Calculated properties

TaWS4, freestanding sheet, fixed TaWSe4 cell / PBEsol / density of states within about 0.2 eV of the Fermi level 0.355 states/eV per atom
orthorhombic CaGe6N8 in Imm2 / AM05 (remark: doubtful: it includes the strain energy of another functional's geometry) / energy of formation -0.2 eV/atom
HgZnI4, sheet / HSE06 / calculated band gap 2.9 eV
Ga3AlAs4 in Pm, +1.5% shear strain between [001] and [100] / LDA / hole mass (harmonic mean over directions) 0.133 m_e / energy relative to the unstrained cell 0.551 meV/atom / shear stress 0.526 GPa
face-centered cubic Ir / PBEsol / bulk modulus 390 GPa; vs measured: bulk modulus = 364 GPa
rock-salt ZrN in Fm-3m, -3% biaxial strain in the (001) plane / PBE / volume 12 Å³/atom; vs measured: unstrained ZrN (Fm-3m): volume = 11.99 Å³/atom (diffraction)
cubic Mg3ZnO4 in Pm-3m, uniaxially strained by -1.5% along [111] / HSE06@PBE / calculated band gap 4.0 eV
grattarolaite (Fe3PO7) / PBE+U / lattice constant a 8.129 Å / lattice constant c 6.917 Å; vs measured: a = 8.006, c = 6.863 Å (diffraction)